First-principles data

Compound  Space group  Case  experiment  Theory  Formation energy [eV per atom]
BaNi2V2O8  R-3  -  -  DFT-PBEsol  -2.09
YNi4B  #191  -  -  DFT-PBEsol  -0.51
KEuAu5Si3  #99  -  -  DFT-r2SCAN  -0.40
FeGeP2  #33  -  -  DFT-r2SCAN  -0.06
KFeCuAs2  #119  -  -  DFT-r2SCAN  -0.34
B2 CsCl  -  -  formation enthalpy = -438 kJ/mol (298 K)  r2SCAN0  -2.27
BiF3  #148  -  BiF3 (phase not stated): formation enthalpy = -887 kJ/mol (298 K)  DFT-PBE  -2.32
NaVH4  #174  -  -  DFT-r2SCAN  -0.18
W3Re3Si2N6  #156  -  -  DFT-r2SCAN  -0.62
LuRuO4  #18  -  -  DFT-r2SCAN  -2.18
Ca2CrN3  P-1  -  -  DFT-r2SCAN  -1.16
Hg3S2  #12  -  -  HSE06+D3  -0.16
MgNiSi  #74  nonmagnetic calculation  -  DFT-r2SCAN  -0.40
PdCl3  #15  -  -  r2SCAN+rVV10  -0.57
CuCrO2  #166  -  formation enthalpy = -670.8 kJ/mol (delafossite 3R, powder, 298 K, third-law analysis of literature emf data with measured heat capacity)  DFT-r2SCAN  -1.76
CsAgBrCl2  #139  -  -  HSEsol  -1.11
Be3CO2N2  #115  -  -  DFT-PBE  -1.45
Ti2ReFe  #225  -  -  DFT-r2SCAN  -0.30
K4Cu4AlF15  Pm  -  -  DFT-HSE06  -2.55
Zr2FeCoSb2  #115  -  -  DFT-r2SCAN  -0.59
Sb6O11  #1  -  -  r2SCAN+D3  -1.44
U5SiSb3  #193  -  -  DFT-PBE  -0.22
Li2WO4  #42  -  Li2WO4 (hexagonal, R-3): formation enthalpy = -1603.7 kJ/mol (298 K)  DFT-HSE06  -2.22
PbAuF8  #12  -  -  DFT-r2SCAN  -1.48
Np2Pt3Si4  #14  -  -  DFT-r2SCAN  -0.77
Ag2ZnSiO4  #7  -  -  DFT-r2SCAN  -1.60
FeV2O7  #15  -  -  r2SCAN+U  -1.95
PdPt2Cl6  #12  -  -  r2SCAN+rVV10  -0.61
LiGa2F7  #21  -  -  DFT-r2SCAN  -2.94
BiF5  #59  -  -  r2SCAN+D4  -1.72
Y9Ni2As5Se4  #166  -  -  DFT-r2SCAN  -1.76
MgSO4  I-42m  -  MgSO4 (orthorhombic): formation enthalpy = -1278.2 kJ/mol (298 K)  DFT-HSE06  -1.93